SrPbCdO2ICl (Cm) by HISS+SOC -> calculated min. direct gap 4.023 eV
SrCaBi2O6 (R3) by N12 -> S-wave velocity of the polycrystalline material 2.486 km s⁻¹, θD from elastic constants 333.7 K
Nb₆RhPt (Pm-3) by LAK -> DOS near EF (about ±0.4 eV) 0.976 states/eV per atom, mixing enthalpy with respect to Pm-3n Nb₃Pt and Pm-3n Nb₃Rh -4.164 meV/atom
Ti4RhCu3 (P4mm) by revTPSS -> average volume per atom 14 A^3/atom
Ca₂BiSb₂ (Immm), +2.4% biaxial strain in the (100) plane by HSE06 -> lowest optical phonon frequency at Γ (imaginary shown as negative) 57.74 cm^-1
Cd₄Mg₃Se₂Te₅ (R3m), on the lattice of Hg4Mg3Se2Te5 by AK13 -> calculated min. direct gap 1.847 eV
Cd₂La₂CuAgP₄ (Cm) by r2SCAN+rVV10 -> average volume per atom 22 A^3/atom
CaIr₂Al₃ (P4/mmm) by rev-vdW-DF2 -> DOS near EF (about ±0.2 eV) 0.259 states/eV per atom, G_VRH 79.16 GPa, E_Hill 193.9 GPa, elastic stiffness constant C11 251.7 GPa, elastic stiffness constant C12 56.37 GPa, elastic stiffness constant C13 72.63 GPa
Mg₂Zn₂SnGeO₈ (C2/m) by GGA-PBEsol -> lowest optical phonon frequency at Γ (imaginary shown as negative) 124.6 cm^-1
HfNb₃CN₃ (Pm-3m) by GGA-PBEsol (remark: without LO-TO splitting) -> ω_max(Γ) 566 cm^-1
Y₂InC (R-3m) by SevenNet-l3i5 (machine-learned potential) -> G_VRH 38.71 GPa, E_Hill 99.43 GPa, elastic stiffness constant C11 137.9 GPa, elastic stiffness constant C12 61.54 GPa, elastic stiffness constant C13 41.35 GPa, elastic stiffness constant C33 130.3 GPa
InGaI₆ (C2) by r2SCAN+D3(BJ) -> mh* (harmonic average over directions) 1.085 m_0
In₄AlSb₃P₂ (Cm), -0.5% biaxial strain in the (001) plane by r²SCAN -> calculated band gap 0.4 eV
ZrAgCu₄ (F-43m) by OFR2 -> DOS near EF (about ±0.2 eV) 0.548 states/eV per atom
Zr2Ti2GeSi (P4mm), +1% biaxial strain in the (001) plane by r²SCAN -> average volume per atom 18 A^3/atom
Sc₃Ir₃Co₃AlIn₂ (Imm2) by GGA-PBEsol -> bulk modulus 175 GPa
CsNa₂TlCl₄ (P2/m) by AK13 (remark: doubtful) -> mh* (harmonic average over directions) 2.083 m_0
Sr₃InO (Pm-3m) by rev-vdW-DF2 -> DOS near EF (about ±0.2 eV) 0.964 states/eV per atom
Hf₄In₂CO (P-3m1), on the lattice of Ti4In2CO by r²SCAN -> mean nearest-neighbour (NN) spacing 2.355 Å, mean distance between the hafnium site and the 3 closest atoms 2.181 Å
zirconium germanate (I4₁/a) by LDA -> average volume per atom 10 A^3/atom; vs experiment: volume 10.41 Å³/atom (diffraction)
Si₃GeTe₄I₄ (P1), -1.5% biaxial strain in the (010) plane by PET-OMat-S+D3(BJ) (machine-learned potential) -> strain energy Es 1.672 meV/atom, ⟨σ∥⟩ (tension positive) -0.524 GPa
CdZn₃Se₄ (Amm2) by GGA-PBEsol -> average volume per atom 25 A^3/atom
Y2In3Al3 (Pmmm) by MACE-MPA-0 (machine-learned potential) -> lowest optical phonon frequency at Γ (imaginary shown as negative) 68.98 cm^-1
B2 NiMn (Pm-3m), +0.8% uniaxial strain along [110] by r²SCAN -> lowest optical phonon frequency at Γ (imaginary shown as negative) 257.1 cm^-1
tantalum pentoxide (Pmmn), +4.5% biaxial strain in the (001) plane by r²SCAN -> average volume per atom 15 A^3/atom; vs experiment: unstrained Ta2O5 (Pmmm): volume 12.73 Å³/atom (diffraction)
cesium hexafluorozirconate (P-3m1) by GGA-PBEsol (remark: without LO-TO splitting) -> ω_max(Γ) 562 cm^-1
VTaGe₄ (C2/m) by BEEF-vdW -> average volume per atom 16 A^3/atom
RaAuSeF (P4/nmm), -1% biaxial strain in the (110) plane by PET-MAD-S 1.6 (machine-learned potential) -> average volume per atom 24 A^3/atom
AgAuGa₂Se₄ (P2/m) by WC -> enthalpy of formation -0.3 eV per atom
RhNiCu (P3m1) by GGA-PBEsol -> average volume per atom 12 A^3/atom
MgPbS₂ (P6₃mc) by r2SCAN+rVV10 -> effective mass of electrons 0.43 m_0
ZrSSe (P21/m) by HSE06 -> calculated min. direct gap 1.500 eV